Computed values

compound, symmetry, case, expt., method, remark, result
B2 LaMg, Pm-3m, -, -, PBE, -, "longitudinal wave velocity of the polycrystalline aggregate 3.794 km s⁻¹; speed of sound (shear waves, polycrystal) 2.194 km s⁻¹; Debye temperature from elastic constants 230.6 K"
ordered GaTe0.5Se0.5, R3m, -, -, PET-MAD-S 1.6+D3(BJ) (machine-learned potential), without LO-TO splitting, maximum zone-center phonon frequency (no LO-TO splitting) 295 cm⁻¹
Rb2AgSb, Cmcm, -0.8% biaxial strain parallel to (100), -, LDA, -, conduction-band effective mass 0.25 m_e
CrTiCN, R3m, -1% biaxial strain parallel to (0001), -, WC, not the ground state, density of states within about 0.2 eV of the Fermi energy 0.753 states/eV per atom; average band velocity magnitude at E_F 2.170 10⁵ m/s; DOS spin polarization near E_F 39.97 %; largest local magnetic moment (spin contribution) 1.245 μB
ordered Ga0.25Al0.75P0.25As0.75, Cm, uniaxially strained by +0.8% along [010], -, PBE, doubtful, conduction-band effective mass 0.12 m_e
GeSi9, Cm, -1% uniaxial strain along [010], -, Tersoff (force field), -, "ΔE vs. the undeformed cell 0.861 meV per atom; uniaxial stress (+ tensile, − compressive) -1.363 GPa"
RuIrNiAl3, P4mm, -, -, PBEsol, doubtful: it includes the strain energy of another functional's geometry, E_f -0.76 eV/atom
WNbO4, Cmmm, -, -, r2SCAN, doubtful: it includes the strain energy of another functional's geometry, E_f -2.30 eV/atom
wurtzite GaN, P63mc, -, "highest zone-centre phonon 692 cm⁻¹ (300 K, inelastic x-ray scattering)", PBE, without LO-TO splitting, maximum zone-center phonon frequency (no LO-TO splitting) 659 cm⁻¹
Co3Ni5Si8, Pm, uniaxially strained by +1% along [001], -, PBE, -, mean atomic volume 12.0 Å3/atom
VSiO4, I41md, -, -, PBEsol, -, mean atomic volume 8.7 Å3/atom
orthorhombic perovskite BaTiO3, -, "uniaxially strained by +4.5% along [100], zero transverse strain", -, PBE, -, mean NN distance 2.083 Å; minimum first-shell coordination distance d_min of Ti 1.844 Å; longest Ti–X distance (X = first-shell neighbor) 2.265 Å
PtCu, Cmmm, pressure: 12 GPa, -, WC, -, density of states within about 0.2 eV of the Fermi energy 0.422 states/eV per atom; average band velocity magnitude at E_F 7.741 10⁵ m/s; enthalpy difference with respect to the CsCl-type structure 42.77 meV per atom
BiSbO2Te2, Cmmm, pressure: 6 GPa, -, PBE, -, lattice parameter along the a axis 7.242 Å; lattice constant b 11.56 Å; cell length c 3.251 Å; ρ_calc 7.539 g/cc; mean NN distance 2.417 Å; minimum first-shell coordination distance d_min of O 2.120 Å
wurtzite GaP, P63mc, -, GaP (F-43m): bulk modulus 88.8 GPa, PBEsol, -, bulk modulus K 84 GPa
ZnCu2, I4/mmm, +2% biaxial strain parallel to (001), -, revPBE, doubtful, ΔE vs. the undeformed cell 0.740 meV per atom